crystal  space group  system  method  remark  result  measured
chalcopyrite AgGaS2  I-42d  +2% uniaxial strain along [100]  hybrid DFT (HSE06)  -  unit-cell parameter c 10.35 angstrom; ρ_calc 4.605 g/cc; mean nearest-neighbour distance 2.361 angstrom; minimum first-shell coordination distance d_min of Ga 2.289 angstrom; largest Ga–ligand distance in the first coordination shell 2.293 angstrom; avg. transverse strain εT -0.796 %  unstrained AgGaS2 (I-42d): density 4.58 g/cm³; unstrained AgGaS2 (chalcopyrite, I-42d): a = 5.755, c = 10.28 Å (298 K)
Y3Sc3AsS5  Cm  -  DFT (r2SCAN)  -  unit-cell edge length a 6.639 angstrom; unit-cell edge length b 11.53 angstrom; unit-cell parameter c 6.644 angstrom; ρ_calc 4.407 g/cc; mean nearest-neighbour distance 2.662 angstrom; interaxial angle β in the conventional cell 109.3 degrees  -
BaAl2SnO6  No. 123  -  rSCAN  -  volume 10.6 Å³/atom  -
SrTeWO6  P3  on the lattice of BaTeWO6  MS2  doubtful  hole eff. mass (directional harmonic avg.) 5.294 m0  -
VNbFe4  No. 216  -  SevenNet-0 (machine-learned potential)  -  E_form -0.16 eV per atom  -
C3H6N8  No. 2  -  DFT (LDA)  doubtful  CBM effective mass 4.35 m0  -
Co3PdNi4  Cm  -  DFT-PBEsol  -  unit-cell edge length a 16.30 angstrom; unit-cell edge length b 2.504 angstrom; unit-cell parameter c 4.340 angstrom; ρ_calc 9.754 g/cc; mean nearest-neighbour distance 2.443 angstrom; interaxial angle β in the conventional cell 95.16 degrees  -
V3Rh3Co2  No. 71  external pressure of 4 GPa  PBEsol+DMFT  -  computed bandgap energy 0.00 eV  -
LaLuO3  P3m1  +1.5% uniaxial strain along [11-20], other dimensions held  HSE06@PBE  -  computed bandgap energy 5.98 eV  unstrained LaLuO3 (perovskite, Pnma): optical gap 5.6 eV
K2ScTlCl6  R3  R3 order with 20% unlike pairs  HLE17  -  computed bandgap energy 3.65 eV  -
MgZnGa2Al2O8  Imm2  -1.5% biaxial strain in the (001) plane  PBE0  -  computed min. direct gap 6.251 eV; median energy of optical excitations 14.32 eV  -
Ni3Ag6InSb  Cm  -0.5% uniaxial strain along [010]  SOGGA  -  electronic density of states near the Fermi level (within about 0.4 eV) 0.538 states/eV per atom  -
HfTiZr2O2  No. 1  -  DFT-PBEsol  -  volume 14.6 Å³/atom  -
Mg4Pd3Cu  No. 65  -  DFT (LDA)  doubtful: it includes the strain energy of another functional's geometry  total-energy difference E − E(ordered I4/mmm) -0.434 meV/atom  -
Ba2ScO4  No. 139  -  DFT (r2SCAN)  -  unit-cell edge length a 4.169 angstrom; unit-cell parameter c 13.35 angstrom; ρ_calc 5.493 g/cc; mean nearest-neighbour distance 2.255 angstrom  -
NbW2MoS8  No. 156  -  rVV10  -  computed bandgap energy 0.00 eV  -
Pb2ZrSnO6  P4/mmm  -  DFT (r2SCAN)  -  computed bandgap energy 2.87 eV  -
BaSrCa2Sb2O  No. 107  -  SevenNet-l3i5 (machine-learned potential)  -  softest optical mode frequency at q = 0 (negative if unstable) 53.61 cm⁻¹  -
murdochite-type Mg6MnO8  -  -1% axial strain in the [001] direction  BEEF-vdW  -  computed bandgap energy 2.46 eV  -
BaSnZrTiO6  No. 99  -  LAK  -  computed bandgap energy 1.58 eV  -
LaPdZn  No. 62  -2% axial strain in the [001] direction  DFT (r2SCAN)  -  volume 21.5 Å³/atom  -
V2MoO8  No. 35  -  DFT (r2SCAN)  -  volume 13.0 Å³/atom  volume 13.18 Å³/atom (diffraction)
U3Si2C2  No. 139  -  DFT (r2SCAN)  doubtful: it includes the strain energy of another functional's geometry  E_form -0.39 eV per atom  -
HgI2  Cmc21  -  PET-OMat-S+D3(BJ) (machine-learned potential)  -  volume 38.9 Å³/atom  volume 40.75 Å³/atom (diffraction)
KPbBr3  R-3c  -  GW (G₀W₀@PBE)  -  computed min. direct gap 3.590 eV  -
In4Al3Sb7  No. 160  under biaxial strain of -1.5% in the (0001) plane  DFT-PBEsol  -  volume 31.6 Å³/atom  -
MgAl2PbO6  No. 146  -  DFT (r2SCAN)  doubtful  hole eff. mass (directional harmonic avg.) 4.357 m0  -
LiMgPdSn-type MnFeCoGa  -  (001)-plane biaxial strain: +1.5%, cell clamped out of plane  PBEsol+DMFT  -  maximum PM-phase persistent d-shell moment 3.153 Bohr magnetons; largest instantaneous d-shell magnetic moment 3.406 Bohr magnetons  -
VCoSb  No. 216  noncollinear tetrahedral spin configuration  DFT-PBEsol  -  computed bandgap energy 0.00 eV  -
BeZnSe2  No. 6  -  hybrid DFT (HSE06)  -  ρ_calc 4.838 g/cc; mean nearest-neighbour distance 2.308 angstrom  -
Cs4SrCaMg2Bi4  No. 5  -  SevenNet-0 (machine-learned potential)  doubtful: it relaxed to a cell whose proportions differ from the given one's by over 8%  total-energy difference E − E(ordered I-42m) -13.14 meV/atom  -
L10 FeNi  P4/mmm  -  DFT (LDA)  -  magnetization M 1.56 μB/atom  FeNi (alloy, Fm-3m): saturation moment per atom 1.64 μB (magnetic induction)